Calculated properties

DFT-PBE run on Ag₂AlGaS₄ in I4̄ finished: hole effective mass mh* harmonically averaged over directions = 0.598 mₑ
DFT-PBE run on ZrSi6C4Ge3 in R3m finished: E_f = 0.09 eV atom⁻¹
DFT-PBEsol run on 2H-CSi in P6₃mc finished: density ρ = 3.214 g cm⁻³, average nearest-neighbour interatomic distance = 1.884 angstrom, lattice parameter a = 3.078 angstrom, cell length c = 5.050 angstrom, average distance from the C site to its 4 nearest neighbors = 1.888 angstrom [experiment: density = 3.2 g/cm³ (2H wurtzite, single crystal, X-ray density, X-ray diffraction), a = 3.079, c = 5.053 Å (2H wurtzite, single crystal, X-ray diffraction)]
DFT-PBEsol run on Re3Fe3Pt2 in Amm2, -1.5% uniaxial strain along [001] finished: volume = 13.1 Å^3/atom
GFN1-xTB (tight binding) run on TiC in P3m1 finished: volume = 11.2 Å^3/atom [experiment: TiC (Fm-3m): volume = 10.13 Å³/atom (diffraction)]
DFT-PBEsol run on HfO₆Zr₂ in Immm, at 4 GPa finished: effective mass of electrons = 0.78 mₑ
PBE+D3(BJ) run on NbS₅Se₃W₃ in Pm, +2.25% biaxial strain parallel to (001), zero out-of-plane strain (remark: doubtful) finished: N(E) within ~0.4 eV of EF = 0.255 states/eV per atom
vdW-DF-C09 run on BiCuO₂ in Immm, biaxially strained by -1.5% in the (010) plane (remark: doubtful) finished: hole effective mass mh* harmonically averaged over directions = 1.375 mₑ
PBE+U run on Co₂Fe₂MnO₈ in C222₁ finished: lattice parameter a = 5.925 angstrom, b-axis length = 11.73 angstrom, cell length c = 8.270 angstrom
DFT (LDA) run on B2 TiRh in Pm-3m finished: N(E) within ~0.2 eV of EF = 1.468 states/eV per atom
WC run on GeNi₂Si₃Zr₂ in Pm finished: theoretical band gap = 0.00 eV
DFT-PBEsol run on InGaAl2N4 in Cm, -1.2% uniaxial strain along [010] finished: volume = 11.8 Å^3/atom
DFT (LDA) run on Ca3SbPO8 in R3m finished: theoretical direct gap Eg,dir = 3.289 eV
revPBE run on GaAlB2N4 in P3m1 finished: theoretical direct gap Eg,dir = 3.830 eV
DFT-PBE run on tetragonal perovskite O₃RuSr in I4/mcm, biaxially strained by -2.4% in the (100) plane finished: volume = 12.1 Å^3/atom [experiment: unstrained O3RuSr (Pnma): volume = 12.08 Å³/atom (diffraction)]
rVV10 run on BiSbSeTe₂, 2D form (remark: doubtful) finished: electron affinity (EA) = 4.73 eV
DFT-PBE run on La₂SSe₂ in P6̄m2, biaxially strained by -1.2% in the (101̄0) plane finished: cell length c = 9.324 angstrom, density ρ = 4.477 g cm⁻³, average nearest-neighbour interatomic distance = 2.905 angstrom, shortest S–neighbor distance in the first coordination shell = 2.676 angstrom, maximum distance from S to its first-shell neighbors = 2.679 angstrom, ε⊥ (normal to the (101̄0) plane) = 1.241 %
DFT-PBE run on Pr3Fe4RhB2 in P4/mbm finished: lattice parameter a = 10.11 angstrom, cell length c = 3.315 angstrom
DFT-PBE run on Se₂Sn₃ in P2₁/m finished: E_f = -0.19 eV atom⁻¹
AM05 run on C₅GeSi₆ in P3m1 finished: N(E) within ~0.4 eV of EF = 0.142 states/eV per atom
PET-MAD-S 1.6 (machine-learned potential) run on HfO₅W in Pmn2₁ (remark: without LO-TO splitting) finished: highest Γ-point phonon frequency = 985 1/cm
MACE-MPA-0 (machine-learned potential) run on C₃Nb₂SiTa₂ in R3m finished: volume = 12.7 Å^3/atom
DFT-PBE run on LiBaLaTeO6 in F-43m, at 4 GPa (remark: doubtful) finished: hole effective mass mh* harmonically averaged over directions = 1.236 mₑ
PET-OMat-S (machine-learned potential) run on kappa-AlCCo₃ finished: E_f = -0.25 eV atom⁻¹
PBE0@PBE run on HfZrSiGeO8 in I-4, +3.38% shear strain between [110] and [001] finished: theoretical band gap = 6.85 eV
DFT-PBEsol run on In2SbAs in P-4m2 (remark: without LO-TO splitting) finished: highest Γ-point phonon frequency = 198 1/cm
DFT (LDA) run on Al₂Ga₂O₈Si in C2/m, +0.8% uniaxial strain parallel to [100] finished: theoretical band gap = 3.27 eV
PBE+D3(BJ) run on B₂N₃Sb in P6̄m2 finished: theoretical band gap = 0.18 eV
DFT (LDA) run on AlB2-type B₂V in P6/mmm finished: N(E) within ~0.2 eV of EF = 0.385 states/eV per atom, mean Fermi speed = 5.111 10⁵ m/s
PET-OMat-S (machine-learned potential) run on Cd2HfGeO6 in R3 finished: elastic stiffness constant C44 = 78.57 GPa
DFT-r2SCAN run on O₄Pd₃Zn in Pm3̄n finished: N(E) within ~0.4 eV of EF = 0.173 states/eV per atom
rVV10 run on GeSb₂SeTe₃ in R3m, biaxially strained by -1% in the (0001) plane finished: lattice parameter a = 4.246 angstrom, cell length c = 41.72 angstrom, density ρ = 5.948 g cm⁻³, average nearest-neighbour interatomic distance = 2.962 angstrom, shortest Sb–neighbor distance in the first coordination shell = 2.871 angstrom, maximum distance from Sb to its first-shell neighbors = 3.223 angstrom